First-principles data

Within PBE+D3(BJ), SiSr2 (Pnma, orthorhombic) is found to have a theoretical smallest direct gap of 0.335 eV.
Within HSE06@PBE, ordered Ge0.5Si0.5O2 (P21/c, monoclinic) (uniaxially strained by -1% along [100]) is found to have a theoretical smallest direct gap of 4.779 eV.
Within DFT-PBE, Mo2N3V (Cmc21, orthorhombic) is found to have a density of states within about 0.4 eV of the Fermi level of 0.472 states/eV per atom.
Within rigid-ion Morse (force field), AlCuO2 (I-42d, tetragonal) (remark: without LO-TO splitting) is found to have a highest zone-center phonon frequency of 804 cm⁻¹. In experiments on AlCuO2 (rhombohedral delafossite, R-3m), the highest zone-centre phonon is 767.2 cm⁻¹ (Raman spectroscopy).
Within DFT-PBEsol, GaInPSb (R3m, rhombohedral) (uniaxially strained by +3% along [11-20]) is found to have a volume of 27.4 Å³ per atom.
Within DFT-PBEsol, cubic CdF3Rb (Pm-3m, cubic) ([001], [110] shear strain component = +0.75%) is found to have a mean distance to the nearest neighbour of 2.392 Å, a shortest distance from Rb to its first shell of neighbours of 3.118 Å and a longest distance from Rb to its first shell of neighbours of 3.135 Å.
YSc2AlN4 (I4/mmm) was studied in r²SCAN+D3(BJ) (remark: doubtful), where its mean electronic relative permittivity equals 8.598 and its long-wavelength refractive index (mean over directions) equals 2.932.
Within DFT (LDA), Mg2O4Si (Fd-3m, cubic) (remark: doubtful: it includes the strain energy of another functional's geometry) is found to have a formation energy of -3.19 eV per atom. In the lab, it shows a formation enthalpy of -3.18 eV/atom (spinel, 298 K).